First-principles data

Th4TiGe4MoN14 (Cm)
functional: HSE
ΔH_f: -0.96 eV per atom

MoO3 (R3), temperature: 300
functional: Boltzmann equation in r2SCAN
isotropic average of the lattice thermal conductivity tensor at 300 K (Boltzmann transport, r2SCAN meta-GGA): 3.63 W m⁻¹ K⁻¹
minimum principal component of κ_ph(300 K) from the BTE at the r²SCAN level: 3.41 W m⁻¹ K⁻¹
κ_ph anisotropy ratio (max/min, 300 K, r2SCAN-BTE): 1.19
average phonon linewidth-to-frequency ratio at 300 K from the Boltzmann transport equation with r2SCAN: 2.04 %
proportion of κ_L due to wave-like phonon tunnelling at 300 K (Boltzmann equation, r2SCAN): 19.51 %

Gd3Ni2TaO9 (P21/c)
functional: r2SCAN+U
ΔH_f: -3.04 eV per atom

Al2SiO5 (Pnnm)
functional: HSE
calculated smallest direct gap: 6.83 eV
experiment: band gap = 9.2 eV (andalusite, 300 K, normal-incidence specular reflectance)

Ni4CoTa2 (C2/m)
functional: r²SCAN
maximum magnetic moment on an individual atom: 1.37 μ_B
magnetic polarization J: 0.00 T
abs(P(E_F)): 0.00 %
FM stabilisation energy against the most favourable competing order: -11 meV per magnetic atom

BiSnIr2TaHf (P-4m2)
functional: r²SCAN
crystal density: 14.21 g cm⁻³
E_compound − E_competing phases: 18 meV per atom
energy of cohesion: 6.33 eV per atom

Os2BaP2 (I4/mmm)
functional: r²SCAN
average volume per atom: 20.2 A^3/atom

Fe2MgO4 (Fd-3m)
functional: r2SCAN+U
average volume per atom: 10.8 A^3/atom
experiment: volume = 10.43 Å³/atom (diffraction)

cubic SnP (210)
functional: GGA-PBEsol
E_surf: 0.69 J m-2

Sr4Ta3VO12 (Im-3m)
functional: r²SCAN
B_0: 177 GPa

Rh6Ti2B (Fm-3m)
functional: r²SCAN
shear elastic modulus: 121 GPa
modulus of elasticity: 313 GPa

Ta3MgCu4O12 (R3)
functional: r2SCAN+U
calculated smallest direct gap: 1.08 eV